Ca2ZrTiO6 (Pmm2); GGA-PBE; mean atomic volume: 13.8 A^3/atom
cubic KNbO3, +0.75% (001) biaxial strain; PET-OMAD-S (machine-learned potential); mean atomic volume: 12.8 A^3/atom [experiment: unstrained KNbO3 (P4mm): volume 12.98 Å³/atom (diffraction)]
GeIn2S2Te2, 2D sheet, lattice parameters set to GeBi2S2Te2 values; PW91; average DOS within approximately ±0.2 eV of the Fermi level: 0.262 states/eV per atom
trigonal C4Si3W (P3m1, No. 156), under biaxial strain of +2.25% in the (0001) plane, other dimensions fixed; r²SCAN; average DOS within approximately ±0.4 eV of the Fermi level: 0.179 states/eV per atom; avg. in-plane stress (+ = tension): 11.71 GPa
Cr3Si-type AlMo3; CHGNet 0.3.0 (machine-learned potential); mean atomic volume: 15.5 A^3/atom
monoclinic HfO8Ti2Zr (C2/m, No. 12), under biaxial strain of +1% in the (100) plane, other dimensions fixed; GGA-PBE (remark: doubtful); average electron effective mass: 0.98 m_0
Ge3N4 (P31c); GGA-PBEsol; mean atomic volume: 12.5 A^3/atom
TiTe2, sheet; MS2 (remark: doubtful: the gap is so narrow that the bands may be crossed or inverted); calculated lowest direct band-gap energy E_dir: 0.453 eV
rhombohedral ReSSe (R3m, No. 160); PBE+D3(BJ); volumetric mass density: 9.196 g/cm^3; mean nearest-neighbour distance: 2.437 Å; lattice constant a: 3.132 Å; unit-cell parameter c: 18.96 Å; average of the 6 shortest interatomic distances from the Re site: 2.474 Å
2H-I2Pb (P-3m1, No. 164), -1.5% (0001) biaxial strain; rev-vdW-DF2; lattice strain perpendicular to the (0001) planes: 1.552 %
tetragonal NbO4Sc (P-4m2, No. 115); GGA-PBEsol; mean atomic volume: 10.4 A^3/atom
tetragonal AlGa2N4Sc (P-42m, No. 111), +0.5% (001) biaxial strain; GGA-PBEsol; lattice constant a: 4.602 Å; unit-cell parameter c: 4.487 Å; volumetric mass density: 4.673 g/cm^3; mean nearest-neighbour distance: 1.944 Å; shortest N–neighbor distance in the first coordination shell: 1.911 Å; longest N–neighbour distance in the first coordination sphere: 2.057 Å
rhombohedral BiMn2O6Sc (R3, No. 146), -1.6% (0001) biaxial strain; GGA-PBE (remark: doubtful); maximum local spin moment: 3.996 Bohr magnetons; strain energy per atom: 5.652 meV per atom
monoclinic PtS2Se2V (C2/m, No. 12); optB88-vdW (remark: doubtful: it includes the strain energy of another functional's geometry); formation energy from the elements: -0.59 eV/atom
monoclinic PtSSe3V (Pm, No. 6); DFT-LDA (remark: doubtful); average DOS within approximately ±0.2 eV of the Fermi level: 0.425 states/eV per atom; spin polarization near EF: 52.28 %
hexagonal Ba2Cl3Hf2P3 (P-6m2, No. 187); GGA-PBE; average DOS within approximately ±0.2 eV of the Fermi level: 0.226 states/eV per atom
GeSe, 2D sheet, in-plane strain: +1.5%, biaxial; AM05; CBM depth below vacuum: 3.45 eV
rhombohedral AlInO6Sc2 (R3, No. 146), -1% (0001) biaxial strain; GGA-PBEsol (remark: doubtful: two programs disagree under PBEsol); mh* (harmonic average over directions): 2.707 m_0
HfZr2NbO8 (I-4); WC (remark: doubtful); average DOS within approximately ±0.4 eV of the Fermi level: 0.328 states/eV per atom
orthorhombic Ni2O5Sr3 (Immm, No. 71), under biaxial strain of +2.4% in the (100) plane, other dimensions fixed; PBE+U; average DOS within approximately ±0.2 eV of the Fermi level: 0.213 states/eV per atom; spin polarization near EF: -26.03 %; maximum local spin moment: 0.883 Bohr magnetons
tetragonal HfO6SnSr2 (P4/mmm, No. 123), external pressure of 2 GPa; GGA-PBEsol (remark: doubtful); mh* (harmonic average over directions): 1.300 m_0
monoclinic O5TaV (Cm, No. 8), uniaxial strain ε = +4.5% along [100]; GGA-PBEsol; longest Ta–neighbour distance in the first coordination sphere: 2.194 Å; mean transverse strain ε_trans: -1.504 %
tetragonal Ba2O6PbZr (I4/m, No. 87); rev-vdW-DF2; average electron effective mass: 0.36 m_0
B3 OZn; PET-OMat-S (machine-learned potential); Hill-averaged shear modulus GH: 41.16 GPa; E_VRH: 111.5 GPa; single-crystal elastic constant C11: 156.7 GPa; single-crystal elastic constant C12: 113.7 GPa; single-crystal elastic constant C44: 63.46 GPa; isotropic Poisson ratio (VRH): 0.355 [experiment: OZn (P63mc): shear modulus 47 GPa; OZn (hexagonal, P63mc): Poisson's ratio 0.358 (293 K, polycrystal average from single-crystal data); OZn (wurtzite, P63mc): Young's modulus 124 GPa (Voigt average from measured single-crystal stiffnesses)]